Calculations on tetragonal Be<sub>5</sub>(BF<sub>4</sub>)<sub>2</sub>F<sub>8</sub> (P-4, no. 81) with G₀W₀@r2SCAN, before the exciton yield a calculated E<sub>g</sub> (G0W0, no excitonic correction) of 14.27 eV.

With PBE, we obtain for cubic KPt<sub>2</sub> (Fd-3m, no. 227) a D<sub>calc</sub> of 11.89 g cm⁻³, a cohesive energy of 4.17 eV per atom and an electronic DOS g(E<sub>F</sub>) of 0.41 per eV per atom.

Calculations on rhombohedral Tl<sub>4</sub>SnTe<sub>3</sub> (R-3m, no. 166) with r2SCAN+rVV10 yield a D<sub>calc</sub> of 8.10 g cm⁻³, an E<sub>compound</sub> − E<sub>competing</sub> phases of 28 meV per atom and a cohesive energy of 2.85 eV per atom. Experiment gives Tl4SnTe3 (tetragonal, I4/mcm) a density of 8.53 g/cm³ (directly measured).

Calculations on tetragonal NaFeS<sub>2</sub> (I-42d, no. 122) with r2SCAN linear response yield a magnon bandwidth from linear-response theory of 191 meV, a θ<sub>CW</sub> (linear response) of -1436 K, a linear-response magnon speed of 70.7 km s⁻¹ and a Néel temperature in the mean-field approximation (linear response) of 1559 K.

Calculations on trigonal BaNi<sub>2</sub>PtO<sub>6</sub> (P312, no. 149) with PBE+U yield a formation energy from the elements of -1.41 eV per atom.

Calculations on monoclinic LiGaI<sub>3</sub> (P2<sub>1</sub>/m, no. 11) with HSE06 yield a calculated min. direct gap of 3.34 eV.

With r2SCAN+rVV10, we obtain for monoclinic K<sub>2</sub>TeI<sub>6</sub> (P2<sub>1</sub>/c, no. 14) an average volume per atom of 41.1 Å³ per atom.

With r2SCAN, we obtain for triclinic Cs<sub>2</sub>KAlF<sub>6</sub> (P-1, no. 2) a D<sub>calc</sub> of 4.07 g cm⁻³ and a cohesive energy of 4.53 eV per atom.

With r2SCAN+rVV10, we obtain for tetragonal ZnIn<sub>2</sub>Se<sub>4</sub> (I-4, no. 82) a calculated min. direct gap of 1.47 eV. Measurements on it find a smallest direct gap of 1.82 eV (thiogallate, 300 K, optical).

With r2SCAN+rVV10, we obtain for tetragonal Tm<sub>2</sub>Ti<sub>2</sub>O<sub>5</sub>Te<sub>2</sub> (I4/mmm, no. 139) an incompressibility of 62 GPa.

With r2SCAN, we obtain for cubic LiLuPb (F-43m, no. 216) a rigidity modulus of 35.4 GPa and an elastic modulus (E) of 86 GPa.

With r2SCAN+D4, we obtain for triclinic H<sub>3</sub>P<sub>3</sub>O<sub>2</sub>Cl<sub>8</sub> (P1, no. 1) a calculated bandgap of 4.25 eV.

With PBE, we obtain for monoclinic LaBi(BO<sub>3</sub>)<sub>2</sub> (P2<sub>1</sub>/m, no. 11) an average volume per atom of 12.5 Å³ per atom.

Calculations on orthorhombic LiV<sub>5</sub>O<sub>8</sub> (Pmna, no. 53) with r2SCAN yield a calculated min. direct gap of 0.40 eV.

With r2SCAN, we obtain for Ni2In-type SrF<sub>2</sub> a formation energy from the elements of -4.10 eV per atom. In experiments on SrF2 (Fm-3m), the formation enthalpy is -1215 kJ/mol (298 K).

Calculations on tetragonal MgTiNi<sub>2</sub>Sb<sub>2</sub> (P-4m2, no. 115) with PBE yield a calculated min. direct gap of 0.73 eV. Experimentally, MgTiNi2Sb2 (alloy, F-43m) has a band gap of 0.22 eV (thermal activation of electrical conductivity).

Calculations on rhombohedral KAg<sub>2</sub>I<sub>3</sub> (R3m, no. 160) with HSEsol yield a calculated bandgap of 1.44 eV.

Calculations on rhombohedral GdPdAuIn (R-3m, no. 166) with r2SCAN yield an average volume per atom of 20.6 Å³ per atom.

With r2SCAN, we obtain for Rb2ThBr6 (I4/m) a calculated min. direct gap of 4.57 eV.

With r2SCAN, we obtain for tetragonal HoRhSi (I4<sub>1</sub>md, no. 109) an average volume per atom of 19.4 Å³ per atom.

Calculations on Li2EuBe2Si2 (R-3m) with r2SCAN+rVV10 yield a D<sub>calc</sub> of 3.53 g cm⁻³, an E<sub>compound</sub> − E<sub>competing</sub> phases of 34 meV per atom, a cohesive energy of 3.63 eV per atom and an electronic DOS g(E<sub>F</sub>) of 0.53 per eV per atom.

Calculations on β-AgI (P63mc) with HSEsol yield a calculated min. direct gap of 2.38 eV and a D<sub>calc</sub> of 5.70 g cm⁻³. Experimentally, AgI (P63mc) has a band gap of 2.8 eV (wurtzite, 300 K) and a density of 5.5 g/cm³ (iodargyrite).

With r2SCAN, we obtain for ZnCr2TeSe3 (Imm2) a site magnetic moment (max.) of 2.94 μB, a net magnetization of 0.00 T and an energy advantage of parallel spin alignment over the best alternative arrangement of -3 meV per magnetic atom.

Calculations on trigonal MoCrReB<sub>6</sub> (P3m1, no. 156) with r2SCAN yield a net magnetic moment μ of 0.00 μB/atom.

Calculations on rhombohedral Fe<sub>4</sub>Co<sub>3</sub> (R-3m, no. 166) with r2SCAN yield a site magnetic moment (max.) of 3.01 μB, a net magnetization of 2.44 T, an absolute DOS spin polarization at E<sub>F</sub> of 34 % and an energy advantage of parallel spin alignment over the best alternative arrangement of 165 meV per magnetic atom.

With r2SCAN+D4, we obtain for orthorhombic Sb<sub>2</sub>SiO<sub>5</sub> (Cmc2<sub>1</sub>, no. 36) a D<sub>calc</sub> of 5.42 g cm⁻³ and an E<sub>compound</sub> − E<sub>competing</sub> phases of 48 meV per atom.

Calculations on Li2Co2SnS5 (C2) with r2SCAN yield a site magnetic moment (max.) of 2.24 μB, a net magnetization of 0.00 T and an energy advantage of parallel spin alignment over the best alternative arrangement of -88 meV per magnetic atom.

With HSE06, we obtain for LiScC (Pnma) a formation energy from the elements of -0.22 eV per atom.

Calculations on rhombohedral Ba<sub>3</sub>Lu<sub>4</sub>O<sub>9</sub> (R3, no. 146) with r2SCAN yield an incompressibility of 120 GPa.

Calculations on tetragonal strontium iron molybdate (#87) with r2SCAN yield a D<sub>calc</sub> of 5.73 g cm⁻³, an E<sub>compound</sub> − E<sub>competing</sub> phases of -7 meV per atom, a cohesive energy of 5.69 eV per atom and an electronic DOS g(E<sub>F</sub>) of 0.17 per eV per atom. Measurements on it find a density of 5714 kg/m³ (tetragonal double perovskite).

Calculations on monoclinic Cd<sub>2</sub>P<sub>3</sub>Cl (C2/c, no. 15) with r2SCANh yield a calculated min. direct gap of 2.45 eV, a D<sub>calc</sub> of 4.33 g cm⁻³ and an E<sub>compound</sub> − E<sub>competing</sub> phases of 2 meV per atom.

Calculations on hexagonal Cs<sub>3</sub>Se<sub>2</sub>S (P-62m, no. 189) with r2SCAN+rVV10 yield a formation energy from the elements of -1.15 eV per atom.